First-principles data

crystal & symmetry & system & experimental value & functional & remark & result \\
\hline
Ta2HfVC3 & Cm & - & - & PBEsol & - & mean atomic volume 12 Å³ per atom \\
SiGe2 & #20 & - & - & GFN1-xTB (tight binding) & - & incompressibility 59 GPa \\
SC16 GaAs & Pa-3 & -4.5% uniaxial strain along [111] & unstrained GaAs (F-43m): volume 22.59 Å³/atom (diffraction) & r²SCAN & - & mean atomic volume 21 Å³ per atom \\
CsAgCdTe2 & #119 & - & - & HSE06 & - & calculated band gap E_g 1.8 eV \\
Ag2AuAl & #123 & - & - & AM05 & - & elastic stiffness coefficient c13 124.5 GPa; elastic stiffness coefficient c33 128.2 GPa; isotropic Poisson ratio (VRH) 0.402; isotropic aggregate V_P 3.827 km/s; polycrystalline transverse sound velocity 1.551 km/s; Θ_D (elastic) 205.7 K \\
cubic perovskite TlNiF3 & #221 & - & TlNiF3 (6H, P63/mmc): saturation moment per atom 0.084 μB (77 K) & HSE06 & - & net magnetization 0.0 μB per atom \\
HfTi7N8O4 & #44 & fixed HfZr7N8O4 cell & - & HSE06 & - & average nearest-neighbor distance ⟨d_NN⟩ 1.925 Å; ⟨d⟩ from the Ti site to its 5 NNs 2.110 Å \\
HfTa2TiO8 & #10 & under 5 GPa & - & PBEsol & - & density of states within about 0.4 eV of the Fermi energy 0.392 states/eV per atom; spin polarization ratio near the Fermi energy 37.19 %; maximum site-projected spin moment 0.549 Bohr magnetons \\
NiIn4 & #229 & - & - & optB88-vdW & - & mean atomic volume 24 Å³ per atom \\
Fe2Sb3 & #167 & +1.5% equibiaxial strain in (0001), other strain components zero & - & rVV10 & doubtful: the run may have ended in a false, metastable or unconverged electronic or spin state & magnetocrystalline anisotropy energy (positive for an easy axis) 0.066 meV per atom; K_u 0.506 MJ/m³ \\
CS14 & R-3m & at 1 GPa & - & r2SCAN+rVV10 & - & calculated lowest direct bandgap 2.803 eV \\
Al5GaAs5Se & #1 & fixed ScAl5As5Se cell & - & vdW-DF3-opt2 & - & density of states within about 0.4 eV of the Fermi energy 0.350 states/eV per atom \\
Cd3Zn2STe4 & Cm & - & - & HSE06 & - & incompressibility 45 GPa \\
BaAu2HfTe4 & #23 & - & - & PET-OMAD-S (machine-learned potential) & - & E_form -0.6 eV per atom \\
Bi3NbO7 & #20 & - & - & HSE06 & doubtful & orientationally averaged effective hole mass (harmonic average) 1.209 m₀ \\
Ga4Al3P2As5 & #44 & under 2 GPa & - & HSE06 & - & maximum distance from P to its first-shell neighbors 2.375 Å; ΔV/V_0 -2.331 % \\
BaCu2Se2 & #62 & biaxially strained by -1.5% in the (001) plane & - & PBEsol & - & orientationally averaged effective hole mass (harmonic average) 0.297 m₀; median ħω of optical transitions 3.649 eV; strain-induced change in total energy 3.920 meV per atom; average in-plane stress (tensile positive) -1.998 GPa \\
CaTcF6 & #149 & - & - & r²SCAN & - & E_form -2.9 eV per atom \\
Pb7SSe5Te & R3m & +3% uniaxial strain along [0001] & - & r²SCAN & - & strain-induced change in total energy 4.097 meV per atom; uniaxial tensile stress (negative in compression) 1.514 GPa \\
In3Ga3Se4Te2 & #8 & - & - & PET-MAD-S 1.6+D3(BJ) (machine-learned potential) & - & incompressibility 28 GPa \\
VTi2NbO8 & Cmm2 & on the lattice of VHf2NbO8 & - & r²SCAN & - & net magnetization 0.2 μB per atom \\
C18H14O2Se2 & #2 & biaxially strained by -0.75% in the (010) plane & - & DD-r2SCANH & doubtful: the k-mesh, or the interpolation on it, may be too coarse & calculated lowest direct bandgap 1.579 eV \\
Na2SrSiSe4 & I-42m & - & - & PBEsol & - & orientationally averaged effective hole mass (harmonic average) 0.939 m₀ \\
In2ZrCl6 & #164 & - & - & HSE06 & - & calculated lowest direct bandgap 3.831 eV \\
TaWSSe3 & #164 & under 4 GPa & - & SCAN+rVV10 & - & mean atomic volume 19 Å³ per atom \\
Cd6Co & #148 & - & - & HSE06 & doubtful & spin polarization ratio near the Fermi energy 2.81 % \\
Pt5Ni4Cu & #123 & - & - & r2SCAN+rVV10 & doubtful: it includes the strain energy of another functional's geometry & E_form -0.1 eV per atom \\
NaCl-type YTe & - & - & volume 28.30 Å³/atom (diffraction) & r2SCAN+SOC & - & mean atomic volume 29 Å³ per atom \\
InPbSb & #186 & biaxially strained by +3% in the (0001) plane & - & TM & doubtful & density of states within about 0.2 eV of the Fermi energy 0.437 states/eV per atom \\
Cd4ZnSe5 & #82 & - & - & mBJ & - & orientationally averaged effective hole mass (harmonic average) 0.391 m₀ \\
MoPt2-type VPt2 & - & - & formation enthalpy -111.6 kJ/mol (direct synthesis calorimetry at 1473 K) & RPA@PBEsol & doubtful: it includes the strain energy of another functional's geometry & E_form -0.6 eV per atom \\
BaSc2FeO6 & #148 & shear strain of +0.75% between the [0001] and [1-100] directions & - & PBEsol & - & average nearest-neighbor distance ⟨d_NN⟩ 1.997 Å; shortest center-to-vertex distance in the O coordination polyhedron 1.879 Å; maximum distance from O to its first-shell neighbors 2.198 Å \\